DFT results

Crystal, Space group, Case, Method, Remark, Result, expt.
AsBi₂In₅P₂, Cm, -, PBE+D3(BJ), doubtful: it includes the strain energy of another functional's geometry, formation energy from the elements 0.0 eV/atom, -
LiMgSr₄, I422, -, PBEsol, -, formation energy from the elements 0.0 eV/atom, -
Cd₃Mg₄S₄Se₃, R3m, "(112̄0) plane strained biaxially by +2.4%, remaining dimensions unchanged", LDA, -, harmonic average of the effective mass of holes over crystal directions 0.421 m₀, -
RhCo, Fd-3m, -, PBEsol, -, magnetic moment per atom 1.1 μ_B/atom, -
Ga3PAs2, Cm, "+2.4% uniaxial strain along [001], other dimensions held", PBE, -, average nearest-neighbor distance ⟨d_NN⟩ 2.447 angstrom; shortest Ga–neighbor distance in the first coordination shell 2.409 angstrom; largest Ga–ligand distance in the first coordination shell 2.525 angstrom, -
TaW, R3̄m, -, MACE-MPA-0 (machine-learned potential), -, formation energy from the elements -0.1 eV/atom, -
tetragonal BaO₂, I4/mmm, +1.8% shear deformation between [001] and [100], PBEsol+D3(BJ), -, "computed direct gap E_g,dir 2.114 eV", -
WTi3, R-3m, -, PBE, -, V/N 17 Å³/atom, -
Ba2Mn3F10, C2/m, -, PBE+U, -, formation energy from the elements -3.4 eV/atom, -
AlGa₇P₆Sb₂, Pm, "(001) plane strained biaxially by -3%, remaining dimensions unchanged", PBEsol, -, average nearest-neighbor distance ⟨d_NN⟩ 2.343 angstrom; shortest Al–neighbor distance in the first coordination shell 2.286 angstrom; largest Al–ligand distance in the first coordination shell 2.528 angstrom, -
SnSi3S8, C2, +3.6% shear strain between [010] and [001], HSE06, -, computed electronic band gap 3.3 eV, -
Fe₂Ni₂O, Cmmm, "ε_[001] = +1.5%, uniaxial", PBEsol, -, V/N 11 Å³/atom, -
BaMn2As2, I4/mmm, at 20 GPa, PW91, -, density of states within about 0.2 eV of the Fermi energy 0.620 states/eV per atom; spin polarisation in the vicinity of the Fermi level -5.73 %; largest atomic spin magnetic moment 1.562 Bohr magnetons, "BaMn2As2 (ThCr2Si2 type, I4/mmm) at ambient pressure: ordered moment 3.9 μB (for Mn)"
10H-SZn, -, (0001)-plane biaxial strain: +0.5%, PET-MAD-S 1.6+D3(BJ) (machine-learned potential), -, V/N 19 Å³/atom, "unstrained SZn (10-layer polytype, P63mc): volume 19.76 Å³/atom (diffraction)"
Br₃ISiZn₄, P4̄3m, -, rSCAN, doubtful: it includes the strain energy of another functional's geometry, formation energy from the elements -0.1 eV/atom, -
NbO₈Ru₃, Cmmm, -, PBE, -, unit-cell parameter a 6.675 angstrom; unit-cell edge length b 6.779 angstrom; c-axis length 5.803 angstrom; density 6.629 g/cm^3; average nearest-neighbor distance ⟨d_NN⟩ 1.965 angstrom; shortest Ru–neighbor distance in the first coordination shell 1.889 angstrom, -
LiNbSe₃, R3̄c, at 2 GPa, PBEsol, -, computed electronic band gap 0.0 eV, -
Tl2Ba2CuO6, I4/mmm, -, r²SCAN, -, density of states within about 0.4 eV of the Fermi energy 0.114 states/eV per atom, -
CNa₂O₃, C2/m, (001)-plane biaxial strain: -1.5%, r²SCAN, -, unit-cell parameter a 8.680 angstrom; unit-cell edge length b 5.197 angstrom; c-axis length 6.039 angstrom; density 2.653 g/cm^3; average nearest-neighbor distance ⟨d_NN⟩ 1.657 angstrom; shortest O–neighbor distance in the first coordination shell 1.285 angstrom, "CNa2O3 (C2/m): a = 8.905, b = 5.237, c = 6.045 Å (on the paper's own axes); unstrained CNa2O3 (natrite, C2/m): density 2.54 g/cm³"
ZrNb5, P2/m, +1.5% uniaxial strain along [010], PBE+SOC, -, density of states within about 0.2 eV of the Fermi energy 1.515 states/eV per atom, -
AlPtW₆, P4̄m2, -, PBE, -, density of states within about 0.4 eV of the Fermi energy 0.649 states/eV per atom, -
ordered Ge₀.₃₇₅Si₀.₆₂₅, P3m1, (0001)-plane biaxial strain: -1%, GW (G0W0 from PBE), -, "computed direct gap E_g,dir 1.091 eV", -
CIn₂NZr₄, P3̄m1, -, r²SCAN, doubtful: it includes the strain energy of another functional's geometry, formation energy from the elements -1.1 eV/atom, -
CdI2-type HfS₂, -, (0001)-plane biaxial strain: -2%, PBE+D3(BJ), -, V/N 21 Å³/atom, -